First-principles data

Crystal, Space group, System, measured, Method, Result
cubic AlSb, -, -3% uniaxial strain along [110], -, revPBE+D3, "total energy per atom referenced to zero strain 7.109 meV per atom; σ (uniaxial, tension positive) -2.585 GPa"
cubic Ag2O, -, -, -, DFT (PBEsol), C11 89.38 GPa; C12 87.22 GPa; C44 -2.10 GPa
ZnO, F-43m, +1.2% uniaxial strain along [110], unstrained ZnO (P63mc): electron mass 0.28 m_e (density-of-states), DFT (r2SCAN), conduction-band effective mass 0.18 m_0
MoSi2-type Ti2Pd, "I4/mmm, tetragonal", -, -, MACE-MPA-0 (machine-learned potential), wavenumber of the lowest-lying optical phonon at the Brillouin zone centre (negative if imaginary) 152.1 cm-1
TlInS2-II, "R-3m, rhombohedral", -, -, PET-OMAD-S (machine-learned potential), C44 26.16 GPa; ν (Hill average) 0.299; longitudinal wave velocity of the polycrystalline aggregate 3.541 km s⁻¹; transverse sound velocity vt of the polycrystalline aggregate 1.894 km s⁻¹; elastic-constant Debye temperature TD 220.2 K
CsCl-type ScPt, -, -, volume 17.45 Å³/atom (diffraction), DFT (PBE), volume 18.1 Å3/atom
ordered Ge0.25Si0.75, "P3m1, trigonal", +1.6% biaxial strain in the (0001) plane, -, DFT (r2SCAN), computed minimum direct energy gap 0.740 eV
cubic Li3Sb, -, +5.4% shear strain between [001] and [110], -, DFT (r2SCAN), hole conductivity effective mass (directional harmonic mean) 0.306 m_0; total energy per atom referenced to zero strain 8.836 meV per atom; shear stress τ 2.783 GPa